First-principles data

Cu3Mn2TaO6 [C2/m] was studied in r2SCAN+U+rVV10, where its elastic shear modulus equals 36 GPa and its Young's modulus equals 100 GPa.
The (0001) surface of YNb4S8 [P63/mmc] was studied in RPBE, where its CO adsorption energy using the revised PBE functional of Hammer, Hansen and Nørskov equals -0.58 eV.
Within r2SCAN, TaNb5HgBi [Cmcm] is found to have an elastic shear modulus of 31 GPa and a Young's modulus of 86 GPa.
CsSrMnCrN4 [P21/m] was studied in r2SCAN, where its atomic volume equals 16.8 Å³/atom.
Zr24Au10C12AsP [P21/m] was studied in r2SCAN, where its ρ_calc equals 9.04 g/cm³, its cohesive energy equals 6.42 eV per atom and its total DOS at the Fermi energy equals 0.591 per eV per atom.
Be5CN2 [I-4m2] was studied in r2SCAN, where its heat of formation equals -0.76 eV per atom.
Within r2SCAN, ZrIrPt2 [P4/mmm] is found to have an atomic volume of 15.9 Å³/atom.
Within r2SCAN, the (101) surface of La6Rh5 [Pnnm] is found to have an E_vac − EF of 2.42 eV.
Within r2SCAN, cubic ZnO2 is found to have a calculated electronic band gap of 2.88 eV. Measurements on ZnO2 (Pa-3) find a band gap of 4.6 eV (nanostructure, optical absorption).
Within r2SCAN, Al4Ge3O12 [C2/m] is found to have a total magnetic moment per atom of 0.00 μB/atom.
Cs6Sb2Se7 [P21/m] was studied in HSE06+D3, where its calculated minimum direct band gap equals 2.14 eV, its calculated band-gap energy (incl. SOC) equals 2.08 eV, its ρ_calc equals 4.51 g/cm³ and its energy above the lowest-energy combination of other phases equals 19 meV atom⁻¹.
CuHg2Be2GaTe6 [C2] was studied in HSE06, where its calculated minimum direct band gap equals 1.54 eV.